DFT results

1. Hf4ZnP (I422): PBEsol resistivity at 300 K 54 μΩ cm
2. Cu2Au (Cmcm): PBEsol resistivity at 300 K 3 μΩ cm
3. PdCu3 (Pmm2): PBEsol resistivity at 300 K 3 μΩ cm
4. P4 Ti1 (C2/m): r2SCAN resistivity at 300 K 31 μΩ cm
5. CaNiSi2 (P63/mmc): PBEsol resistivity at 300 K 15 μΩ cm
6. Pd1 Pt1 (P6₃/mmc), in the PtAu lattice: PBEsol resistivity at 300 K 21 μΩ cm
7. Ag1 Cu1 Hf1 In1 (F4̄3m): PBEsol (remark: doubtful: two programs disagree under PBEsol) resistivity at 300 K 16 μΩ cm
8. Mo3 Ta2 (I4/mmm): PBEsol resistivity at 300 K 5 μΩ cm [measured: Mo0.6Ta0.4 (alloy, Im-3m): resistivity 21.2 μΩ cm (273 K, dc four-probe)]
9. Cu1 Ni1 Si1 Sr1 (P6̄m2): PBEsol resistivity at 300 K 13 μΩ cm
10. Al4 Cu2 Ni1 (I4/mmm): r2SCAN resistivity at 300 K 6 μΩ cm
11. Ni3 Sn1 (P6₃/mmc): PBEsol resistivity at 300 K 11 μΩ cm [measured: resistivity 6.5 μΩ cm (single crystal, 300 K, resistivity with current along c)]
12. Ge1 Si1 Ta1 (Fdd2): PBEsol resistivity at 300 K 28 μΩ cm [measured: Ge1 Si1 Ta1 (P6222): resistivity 60 μΩ cm (298 K)]
13. Li1 Ru2 W1 (Fm3̄m): r2SCAN resistivity at 300 K 19 μΩ cm
14. Ta4 V1 W1 (P4/mmm): PBEsol resistivity at 300 K 17 μΩ cm
15. Cu5 Ni1 (P6̄m2): PBEsol resistivity at 300 K 3 μΩ cm
16. Ge4 Nb1 Ti1 (F222): PBEsol resistivity at 300 K 20 μΩ cm